Computed values

crystal & symmetry & theory & bulk modulus K [GPa] & experiment \\
\hline
wurtzite-stannite Cu$_2$CdGeSe$_4$ & - & r2SCAN & 63 & - \\
VMnCo$_4$Si$_2$ & R$\bar{3}$m, No. 166 & r2SCAN & 232 & - \\
La6Sb3As2P & C2/m & r2SCAN+rVV10 & 65 & - \\
cubic Cu$_3$N & - & r2SCAN & 129 & bulk modulus = 114 GPa (powder, synchrotron X-ray diffraction in a diamond anvil cell) \\
BaPtF & R-3m & r2SCAN & 76 & - \\
Mn$_2$Pt$_9$In & P4/mmm, No. 123 & r2SCAN & 223 & - \\
BaSn$_3$S$_6$ & P2$_1$/m, No. 11 & r2SCAN+rVV10 & 51 & - \\
AgCrHfS$_4$ & Cm, No. 8 & r2SCAN & 52 & - \\
HoRu2Si2 & I4/mmm & r2SCAN & 165 & - \\
Ba$_2$CaAg$_2$ & P4/mbm, No. 127 & r2SCAN & 23 & - \\
FrTiBr$_3$ & C2/m, No. 12 & r2SCAN+U+rVV10 & 18 & - \\
WSb$_2$S & C2/m, No. 12 & r2SCAN & 55 & - \\
C$_2$H$_6$KN$_4$O$_4$P & Fdd2, No. 43 & r2SCAN+rVV10 & 32 & - \\
CaScNi$_2$P$_2$ & P$\bar{3}$m1, No. 164 & r2SCAN & 115 & - \\
CuAuTeSe$_3$ & P2$_1$/m, No. 11 & r2SCAN & 35 & - \\
Co$_3$(SeO$_3$)$_3$·H$_2$O & P$\bar{1}$, No. 2 & r2SCAN+U & 41 & - \\